First-principles data

r2SCAN meta-GGA predicts that YGe3 (yttrium germanide) (Cmcm, No. 63) (+2% uniaxial strain along [010]) has an a-axis length of 4.004 Å, a length of lattice vector b of 21.53 Å, a c-axis length of 3.880 Å, a theoretical density of 6.093 g/cm3, a mean nearest-neighbour distance of 2.615 Å and a minimum first-shell distance around Y of 2.972 Å.

DFT (PBEsol) gives MgSe2 (magnesium selenide) (C2/m, No. 12) (remark: doubtful: it relaxed to a cell whose proportions differ from the given one's by over 8%) a volume per atom of 24.5 A^3/atom.

r2SCAN meta-GGA gives AuAg2In intermetallic (P4/mmm, No. 123) a bulk modulus K of 103 GPa.

r2SCAN meta-GGA gives Nb2Zn intermetallic (P4/nmm, No. 129) a computed bandgap of 0.00 eV.

DFT (PBEsol) gives CsAg2Bi intermetallic (Pmmn, No. 59) (on the lattice of CsNa2Bi) a N(E) within ~0.4 eV of EF of 0.242 states/eV per atom and a maximum phonon frequency at Γ (simulation cell) of 134.3 1/cm.

DFT (PBEsol) gives GaAl2BN4 (I-4, No. 82) (-3% biaxial strain in the (001) plane) a volume per atom of 9.1 A^3/atom.

PET-MAD-S 1.6 (machine-learned potential) predicts that Sr2CuO4 (strontium copper oxide) (I4/mmm, No. 139) has a lowest optical phonon frequency at Γ (imaginary shown as negative) of 129.0 1/cm.

PET-OMAD-S (machine-learned potential) predicts that TaNb2Mo2Rh intermetallic (I4mm, No. 107) (at 16 GPa) has a volume per atom of 15.1 A^3/atom.

DD-r2SCANH predicts that BaFBr (Pnma, No. 62) has a computed bandgap of 7.97 eV. In the lab, BaFBr (P4/nmm) shows an optical gap of 7.6 eV (excitation spectrum threshold).

DFT (PBEsol) gives Mg2LaAs2 (P-3m1) a bulk modulus K of 66 GPa.

r2SCAN+SOC predicts that InAl2B2As5 (Imm2, No. 44) has a computed bandgap of 0.51 eV.

DFT (PBEsol) gives Zr2CoNi intermetallic (P21/m, No. 11) (-1% biaxial strain in the (001) plane) a volume per atom of 15.8 A^3/atom.